[SevenNet-0 (machine-learned potential)] MgSnSb (P1, #1), neutral Mg vacancy (V_Mg) (site 1 of 2), 24-atom cell, from the pure elements (remark: doubtful): formation enthalpy = 1.39 eV
[r2SCAN meta-GGA] Sc5AgS8 (I-4m2), Se substituting for S (next to 4 Sc), 1 in 16: unit cell dimension a = 7.611 Å, lattice parameter c = 10.76 Å, average distance from the dopant site to its 4 nearest neighbors = 2.705 Å, volumetric strain based on volume per atom = 0.913 %
[optB86b-vdW] digallium tetraiodide (GaI2) (Cm, #8), substitutional Br impurity at the I site (Br_I) (site 3 of 3), 1 in 16: calculated largest spacing between adjacent energy levels near the Fermi level = 2.269 eV, calculated gap between the highest occupied and lowest unoccupied levels = 2.269 eV
[HSE06 hybrid DFT] BaZnIn4 (Cmcm, #63), (110) surface, 4.5 Å film: DOS within ~0.2 eV of EF = 0.433 states/eV per atom
[HSE06 hybrid DFT] CaCuO2 (P4/mmm, #123), substitutional Sn impurity at the Cu site (Sn_Cu), 1 in 8: DOS within ~0.4 eV of EF = 0.078 states/eV per atom
[MACE-MPA-0 (machine-learned potential)] Hf3Zr3CoSb2 (P-62m, #189): G_VRH = 60.18 GPa, VRH Young's modulus = 155.1 GPa, elastic tensor component C11 = 199.8 GPa, elastic tensor component C12 = 92.82 GPa, elastic tensor component C13 = 92.33 GPa, elastic tensor component C33 = 154.4 GPa
[HSE06 hybrid DFT] CdZnSSe (P3m1, #156), neutral Se vacancy (V_Se) (site 1 of 4), 48-atom cell: calculated largest spacing between adjacent energy levels near the Fermi level = 1.715 eV, calculated gap between the highest occupied and lowest unoccupied levels = 1.715 eV [lab value: Cd0.5Zn0.5S0.5Se0.5 (wurtzite, P63mc): band gap 2.43 eV (film, 300 K, optical transmission)]
[HSE06 hybrid DFT] Zn5In2Te8 (I-4m2, #119): volumetric mass density = 5.531 g/cc, average nearest-neighbour interatomic distance = 2.663 Å, unit cell dimension a = 8.741 Å, lattice parameter c = 12.39 Å, mean nearest-neighbour (NN) distance of tellurium for a coordination number of 3 = 2.698 Å
[r2SCAN meta-GGA] erbium stannate (Er2Sn2O7) (Fd-3m, #227): largest on-site spin moment = 2.915 μB
[vdW-DF3-opt1] TaMo15 (Pm-3m, #221), neutral Mo vacancy (V_Mo) (site 1 of 4), 32-atom cell, Ta-rich (remark: doubtful: it includes the strain energy of another functional's geometry): formation enthalpy = 3.39 eV
[HSE06+D3(BJ)] aurous iodide (AuI) (C2/m, #12), nanosheet, 1 layer: calculated Eg^dir = 2.970 eV, harmonic average of the effective mass of holes over crystal directions = 0.413 m₀
[r2SCAN meta-GGA] Ti4NbW3Cu4 (I4mm, #107): incompressibility = 181 GPa
[HSE06 hybrid DFT] Ba2PdGe (R3m, #160), (11-20) surface, 4.5 Å film: calculated energy band gap = 0.00 eV
[rev-vdW-DF2] Sn2S2SeTe (Pm, #6), nanosheet, 2 layers: DOS within ~0.2 eV of EF = 0.230 states/eV per atom
[r²SCAN+D3(BJ)] Ag4Al3 (R3m, #160): E_form = -0.02 eV per atom
[PET-OMAD-S (machine-learned potential)] Ba5GaSi2 (Fmmm), La substituting for Ba (13-fold site), 1 in 20: substitutional energy = -0.19 eV